| Crystal | Symmetry | System | Method | Remark | Atomic volume [Å³ per atom] | observed |
|---|---|---|---|---|---|---|
| monoclinic SrAgIn | C2/m | - | HSE06 hybrid DFT | - | 28.4 | - |
| SnGe4Se6 | C2/m | - | MACE-MPA-0 (machine-learned potential) | - | 25.4 | - |
| monoclinic Pb5C2Ge3 | Cm | - | r2SCAN+rVV10 | - | 25.6 | - |
| PtSi2 | Fm-3m | - | DFT (PBEsol) | - | 15.9 | - |
| orthorhombic Ag2GeS3 | Cmc21 | - | HSE06 hybrid DFT | - | 22.7 | volume = 22.06 Å³/atom (diffraction) |
| monoclinic NaAlP2Se6 | C2 | - | DFT-LDA | - | 23.0 | - |
| Y3AuAl3Ge2 | P-62m | - | DFT (PBEsol) | - | 19.8 | - |
| InGaTe2 | Cm | - | DFT (PBEsol) | - | 29.4 | - |
| Sc2YGaN4 | R3m | - | DFT-LDA | - | 11.3 | - |
| PbSnS2 | P4/mmm | - | DFT (PBEsol) | - | 24.6 | - |
| monoclinic RuSi | P21/c | - | HSE06 hybrid DFT | - | 12.7 | - |
| cubic Al | Fm-3m | - | SCAN | - | 16.1 | volume = 16.41 Å³/atom (diffraction) |
| Sc2GeO4 | R-3m | - | DFT-LDA | - | 13.7 | - |
| rhombohedral H4GeNCl3 | R3 | - | HSE06+D3 | - | 18.3 | - |
| cubic Pt2Si | Fm-3m | - | r2SCAN meta-GGA | - | 15.4 | Pt2Si (I4/mmm): volume = 15.49 Å³/atom (diffraction) |
| cubic Ca2TiSnO6 | Fm-3m | - | rigid-ion Morse (force field) | - | 12.1 | - |
| Ti3S2Se2Te2 | P3m1 | - | rev-vdW-DF2 | - | 22.9 | - |
| GaBNAs | P-6m2 | - | HSE06+D3 | - | 16.7 | - |
| monoclinic HgCN2 | P21/c | -1.2% [001] uniaxial strain | rVV10 | - | 15.6 | unstrained HgCN2 (P21/c): volume = 15.25 Å³/atom (diffraction) |
| orthorhombic Ir3Au | Cmmm | - | CHGNet 0.3.0 (machine-learned potential) | - | 15.4 | - |
| MnCo2Ge | Fm-3m | - | HISS | doubtful | 13.7 | - |
| triclinic In2GaAuO6 | P-1 | - | HSE06 hybrid DFT | - | 11.5 | - |
| tetragonal Sr2HFCl2 | P-4m2 | - | DFT (PBEsol) | - | 19.0 | - |
| CdSe | R3m | - | SevenNet-0+D3(BJ) (machine-learned potential) | - | 28.8 | CdSe (P63mc): volume = 28.05 Å³/atom (diffraction) |
| cubic NaAg3HfS4 | P-43m | - | DFT (PBEsol) | - | 24.3 | - |
| Ga2BP3 | Cmc21 | -1.5% uniaxial strain along [010] | PET-OMAD-S (machine-learned potential) | - | 16.6 | - |
| monoclinic In3GaAlP5 | Cm | P = 4 GPa | GFN1-xTB (tight binding) | - | 23.1 | - |
| tetragonal CuPO2 | I-42d | - | DFT (PBEsol) | - | 11.3 | - |
| hexagonal ZrPtGa | P63/mmc | - | r2SCAN+SOC | - | 17.1 | - |
| Na6AsPS8 | Pm | - | r2SCAN meta-GGA | - | 26.4 | - |
| tetragonal AgCuHgGeSe4 | I-4 | biaxially strained by -1% in the (100) plane | PET-MAD-S 1.6+D3(BJ) (machine-learned potential) | - | 24.3 | - |
| tetragonal Ba2GeO4 | I4/mmm | - | rigid-ion Morse (force field) | - | 14.6 | - |